When IrLi<sub>2</sub>Sb (No. 216) is calculated with SevenNet-0 (machine-learned potential), the bulk modulus is 98 GPa.
We ran B3LYP on AlGa<sub>2</sub>N<sub>3</sub> (No. 119) and found that its computed E<sub>g</sub> (direct) is 4.204 eV. Experiment gives AlGa2N3 (alloy, P63mc) a band gap of 4.09 eV (film, photoluminescence peak).
We ran DD-PBE0 on tetragonal zircon BiVO4 (I41/amd) and found that its computed E<sub>g</sub> (direct) is 3.976 eV.
When SnPtS2Te2 (P3m1) (+1% biaxial strain in the (0001) plane) is calculated with r2SCAN+D3(BJ), the frequency of the lowest Γ-point optical mode (negative values denote imaginary frequencies) is 26.15 1/cm.
We ran r²SCAN on RuNb<sub>2</sub> (No. 164) (at p = 6 GPa) and found that its electronic density of states near the Fermi level (within about 0.2 eV) is 0.430 states/eV per atom.
When titanium monoxide (No. 189) (biaxially strained by +4.5% in the (0001) plane, cell otherwise fixed) is calculated with DFT-LDA, the electronic density of states near the Fermi level (within about 0.2 eV) is 0.187 states/eV per atom.
We ran r²SCAN on Tl<sub>2</sub>SiCl<sub>6</sub> (No. 225) and found that its computed band-gap energy is 3.48 eV.
When Ga<sub>4</sub>Ni<sub>2</sub>Y (No. 139) is calculated with HSE, the computed band-gap energy is 0.00 eV.
When Zr<sub>2</sub>La<sub>3</sub>N<sub>4</sub> (No. 164) is calculated with r²SCAN, the electronic density of states near the Fermi level (within about 0.2 eV) is 0.412 states/eV per atom.
We ran HSE on GaAl<sub>3</sub>O<sub>6</sub> (No. 7) and found that its computed band-gap energy is 6.34 eV. Experiment gives GaAl3O6 (alloy, R-3c) a band gap of 7.88 eV (film, XPS energy-loss onset).
We ran r2SCAN+SOC on Pd<sub>2</sub>LaBaP<sub>2</sub> (No. 164) (at p = 3 GPa) and found that its volume per atom is 22.0 Å3/atom.
We ran revTPSS on Al<sub>3</sub>NPAs (No. 44) ((001) plane strained biaxially by -2%) and found that its volume per atom is 16.9 Å3/atom.